DFT results

| Compound | Symmetry | Case | expt. | Method | Remark | Result |
|---|---|---|---|---|---|---|
| GdInO2 | P3m1 | - | - | r²SCAN | - | density 7.55 g/cm³; energy above competing phases 50 meV/atom; cohesive energy 5.69 eV/atom; states at Fermi level 0.08 per eV per atom |
| Sb3S4 | #62 | - | - | r2SCAN+rVV10 | - | density 4.56 g/cm³; energy above competing phases 38 meV/atom; cohesive energy 3.22 eV/atom |
| tantalum germanide (Ta13Ge2) | #84 | spin polarization neglected | - | r²SCAN | - | volume 17.7 Å³ per atom |
| In4Si | P-43m | - | - | r²SCAN | - | density 5.92 g/cm³; energy above competing phases 251 meV/atom; cohesive energy 2.60 eV/atom; states at Fermi level 0.24 per eV per atom |
| Cs2CuF6 | I4/mmm | - | - | r²SCAN | - | shear modulus 7 GPa; Young's modulus 18 GPa |
| intermetallic W3Sn2 | #123 | - | - | r²SCAN | - | density 13.41 g/cm³; energy above competing phases 340 meV/atom; cohesive energy 5.74 eV/atom; states at Fermi level 0.91 per eV per atom |
| Fe9(OH)27·5H2O | #1 | - | - | r2SCAN+U+rVV10 | - | volume 8.3 Å³ per atom |
| Li2Zn6MnFeO8(CO3)2 | #1 | - | - | r2SCAN+U | the magnetic order is undecided | largest atomic moment 3.77 μB; magnetisation 0.04 T; lead of parallel spins over the best other order -195 meV per magnetic atom |
| Nb2SeS2 | #20 | - | - | r2SCAN+rVV10 | - | volume 19.1 Å³ per atom |
| sodium gold hafnium oxide (NaAuHfO3) | #12 | - | - | r²SCAN | - | density 8.91 g/cm³; energy above competing phases 56 meV/atom; cohesive energy 5.59 eV/atom |
| ScVAsSe2 | #11 | - | - | r2SCAN+rVV10 | - | volume 21.8 Å³ per atom |
| TeO2 | #60 | - | TeO2 (tetragonal, P41212): density 5.99 g/cm³ (298 K, X-ray density) | r2SCAN+D4 | - | density 5.19 g/cm³; energy above competing phases 31 meV/atom |
| Zr6Co2C5N | #47 | - | - | GGA-PBEsol | - | net moment 0.00 μB per atom |
| Mn4Cu2Au2N | I4/mmm | (114) surface | - | r²SCAN | - | surface energy 1.44 J/m² |
| ZrTiMn3Si | P63mc | - | - | r²SCAN | the magnetic order is undecided | net moment 0.20 μB per atom |
| rubidium iron oxide (RbFeO2) | #136 | - | RbFeO2 (Pbca): ordered moment 3.925 μB (for Fe, neutron powder diffraction) | r2SCAN+U | - | largest atomic moment 3.70 μB; magnetisation 0.00 T; lead of parallel spins over the best other order -306.3 meV per magnetic atom |